Calculated properties

Task: estimate the TM result for Pd$_{9}$AlIn$_{2}$ (Immm) (ε$_{biax}$ = +0.8% in the (001) plane).
Answer: electronic density of states near the Fermi level (within about 0.4 eV) 0.550 states/eV per atom

Q: What does DFT (PBEsol) give for CsCl-type RhZn (in the RhAl lattice) (remark: without LO-TO splitting)?
A: The maximum zone-center phonon frequency (no LO-TO splitting) is 235 cm⁻¹.

Task: estimate the DFT (LDA) result for Sr$_{2}$Au$_{3}$Ga (Pmm2).
Answer: cell volume per atom 23.8 A^3/atom

Task: estimate the rev-vdW-DF2 result for AsTeBr (P6$_{3}$mc).
Answer: formation enthalpy -0.36 eV atom⁻¹

Q: What does PET-MAD-S 1.6 (machine-learned potential) give for LaAg$_{4}$In$_{2}$ (I4/mmm) (remark: without LO-TO splitting)?
A: The maximum zone-center phonon frequency (no LO-TO splitting) is 204 cm⁻¹.

Q: What does HISS give for CGe2Si5 (I-42m)?
A: The computed E$_{g}$^dir is 1.182 eV.

Task: estimate the r2SCAN+D3(BJ)+SOC result for Cu$_{2}$CdSnSeS$_{3}$ (Cm).
Answer: formation enthalpy -0.54 eV atom⁻¹

Task: estimate the DFT (r2SCAN) result for In$_{4}$GaP$_{3}$As$_{2}$ (R3m).
Answer: cell volume per atom 25.7 A^3/atom

Task: estimate the DFT (PBEsol) result for PtZnSi$_{4}$N$_{4}$ (P4$_{2}$/mcm).
Answer: m$_{e}$* 1.37 mₑ

Task: estimate the PBEsol+D3(BJ) result for SrAuZn$_{2}$Ga (Imm2).
Answer: formation enthalpy -0.41 eV atom⁻¹

Task: estimate the DFT (r2SCAN) result for CsCa2TaO5 (Immm).
Answer: m$_{e}$* 0.91 mₑ

Q: What does MACE-MPA-0 (machine-learned potential) give for Cu3Au-type HfPt$_{3}$?
A: The cell volume per atom is 16.3 A^3/atom.
Experiment gives HfPt3 (P63/mmc) a volume of 15.83 Å³/atom (diffraction).

Q: What does DFT (r2SCAN) give for Cd$_{3}$ZnSe$_{3}$Te (Cm)?
A: The cell volume per atom is 28.7 A^3/atom.

Q: What does WC give for Ru2CuAl3 (P4/mmm)?
A: The cell volume per atom is 13.2 A^3/atom.

Task: estimate the r2SCAN+D3(BJ) result for HfSiSe$_{4}$ (I4$_{1}$/amd).
Answer: lowest ω$_{opt}$(Γ) (< 0 if imaginary) -41.81 cm⁻¹, ⟨ε$_{∞}$⟩ 9.638 and long-wavelength index of refraction (isotropic average) 3.105

Q: What does SG4 give for CaMgZn$_{2}$Ga (I$\bar{4}$m2) (remark: without LO-TO splitting)?
A: The maximum zone-center phonon frequency (no LO-TO splitting) is 256 cm⁻¹.

Q: What does DFT (PBEsol) give for Sn$_{7}$Ge$_{6}$Pb$_{2}$Si (Pm)?
A: The formation enthalpy is 0.12 eV atom⁻¹.

Task: estimate the DFT (PBEsol) result for RhBiSe (P2$_{1}$3).
Answer: cell volume per atom 20.6 A^3/atom

Q: What does PET-OMat-S+D3(BJ) (machine-learned potential) give for Ba$_{5}$Se$_{4}$Te (I4/m)?
A: The formation enthalpy is -2.00 eV atom⁻¹.

Q: What does DFT (PBEsol) give for HfFe$_{4}$Pd (F$\bar{4}$3m)?
A: The cell volume per atom is 12.9 A^3/atom.

Task: estimate the MACE-MPA-0 (machine-learned potential) result for AuO (P4$_{2}$/mmc) (remark: without LO-TO splitting).
Answer: maximum zone-center phonon frequency (no LO-TO splitting) 453 cm⁻¹

Q: What does hybrid DFT (HSE06) give for AgIn$_{4}$AlSe$_{8}$ (P$\bar{4}$2m) (remark: doubtful)?
A: The reciprocal of the direction-averaged inverse hole effective mass is 1.001 mₑ.

Q: What does PBE0 give for tetragonal ZrO$_{2}$?
A: The computed E$_{g}$^dir is 6.550 eV.
Experiment gives ZrO2 (tetragonal, P42/nmc) a smallest direct gap of 5.87 eV (film, nanostructure, 5 nm layers in Al2O3 nanolaminate, Al2O3 absorption subtracted, optical transmission and reflection).

Task: estimate the HSEsol result for RhPd$_{2}$Sn (P4/mmm).
Answer: computed band-gap energy 0.00 eV

Task: estimate the r2SCAN-L result for Mo$_{2}$B$_{3}$ (Imm2).
Answer: electronic density of states near the Fermi level (within about 0.2 eV) 0.341 states/eV per atom

Task: estimate the HISS result for K$_{2}$AuBr$_{3}$Cl (Amm2).
Answer: electronic density of states near the Fermi level (within about 0.4 eV) 0.299 states/eV per atom and highest zone-center phonon frequency of the computed cell 244.5 cm⁻¹

Task: estimate the WC result for HfAuIn (F$\bar{4}$3m).
Answer: computed band-gap energy 0.36 eV

Task: estimate the MS2 result for TaZr$_{2}$Si$_{3}$C$_{6}$ (P3m1).
Answer: cell volume per atom 12.9 A^3/atom

Q: What does RS-DDH give for Cd$_{3}$HgTe$_{4}$ (P3m1)?
A: The computed E$_{g}$^dir is 0.866 eV.
Experiment gives Cd0.75Hg0.25Te (alloy, F-43m) an optical gap of 1.03 eV (film, electrodeposited, annealed at 300 C, optical absorption).

Q: What does hybrid DFT (HSE06) give for SrGaTaSe$_{5}$ (C2/c) (remark: doubtful: the gap is so narrow that the bands may be inverted)?
A: The m$_{e}$* is 0.13 mₑ.

Q: What does rev-vdW-DF2 give for Lu$_{2}$BiPO$_{6}$ (R3m)?
A: The computed band-gap energy is 2.87 eV.

Q: What does SevenNet-0 (machine-learned potential) give for Ti4NiCu3 (P4mm)?
A: The formation enthalpy is -0.20 eV atom⁻¹.